First-principles data

[r2SCAN+rVV10] Nb3Ru5Co4 [Pmmm, orthorhombic]: ΔH_f = -0.08 eV atom⁻¹
[r2SCAN+D3(BJ)] PdO2F5 [P1]: optical constant k at λ = 589 nm = 0.730, n(193 nm) = 0.325, optical constant k at λ = 193 nm = 1.584
[r2SCAN meta-GGA] Y3Co2Zn4 [P-6, hexagonal]: mean density of states in a window of roughly ±0.2 eV centred on E_F = 0.758 states/eV per atom
[r2SCAN+D3(BJ)] Zr3GeN [Cmcm, orthorhombic]: ΔH_f = -1.36 eV atom⁻¹
[HSE06+D3(BJ)] WMo3S4Te4 [P-6m2, hexagonal], shear strain of +1.5% between the [11-20] and [1-100] directions: calculated VBM–CBM gap = 0.00 eV
[BLYP] Zr2MoGe6 [C222, orthorhombic]: mean density of states in a window of roughly ±0.2 eV centred on E_F = 0.365 states/eV per atom
[DFT (PBEsol)] CaPdGa [P21/c, monoclinic]: ΔH_f = -0.73 eV atom⁻¹
[r2SCAN meta-GGA] Ti3GeN2 [P63/mmc, hexagonal], (11-20)-plane biaxial strain: -2.25%: calculated VBM–CBM gap = 0.00 eV
[HSE03] LuPd4 [I4/m]: calculated VBM–CBM gap = 0.00 eV
[SevenNet-l3i5 (machine-learned potential)] Li2CdSiS2Se2 [Pm]: ΔH_f = -0.90 eV atom⁻¹
[TASK] AlB6P7 [R3]: average electron effective mass = 0.32 m0
[HSE06+D3(BJ)] C13H12N2O2 [P-1, triclinic], under 1 GPa pressure (remark: doubtful: the cell isn't fully relaxed): calculated VBM–CBM gap = 3.53 eV
[HSE06 hybrid DFT] Zn3Se2Te [P3m1]: calculated lowest direct band-gap energy E_dir = 1.460 eV, hole effective mass m_h* harmonically averaged over directions = 0.284 m0
[SevenNet-l3i5+D3(BJ) (machine-learned potential)] C4H12Br6O4Ta2 [P-1] (remark: doubtful: it relaxed to a cell whose proportions differ from the given one's by over 8%): atomic volume = 14.6 Å³ per atom [measured: volume = 14.38 Å³/atom (100 K, diffraction)]
[r2SCAN meta-GGA] Ni2Cu2InBi [P-6m2, hexagonal]: atomic volume = 15.1 Å³ per atom
[rVV10] C10H24P2O4 [C2/m, monoclinic], +2% strain applied along the [001] axis: average electron effective mass = 1.94 m0
[PET-OMat-S (machine-learned potential)] TaW3Se5Te3 [P3m1, trigonal] (remark: doubtful: it includes the strain energy of another functional's geometry): ΔH_f = -0.23 eV atom⁻¹
[DFT (PBEsol)] Ba2CaN2 [I4/mmm]: lowest optical phonon frequency at Γ (imaginary shown as negative) = -105.5 1/cm
[DFT (PBEsol)] Ta5Fe4Co [P4/mmm]: atomic volume = 13.9 Å³ per atom
[r2SCAN meta-GGA] Ca2CdTe3 [Immm, orthorhombic]: incompressibility = 43 GPa
[LC-ωPBE] CdBe2S3 [Cc, monoclinic]: calculated VBM–CBM gap = 8.77 eV
[HSE06 hybrid DFT] AgAuNiSb [P3m1]: calculated VBM–CBM gap = 0.00 eV
[rev-vdW-DF2] C7H5As [Pc, monoclinic]: calculated lowest direct band-gap energy E_dir = 2.805 eV
[MGGAC] Ag2HgSiSeTe3 [P1, triclinic] (remark: doubtful): hole effective mass m_h* harmonically averaged over directions = 0.522 m0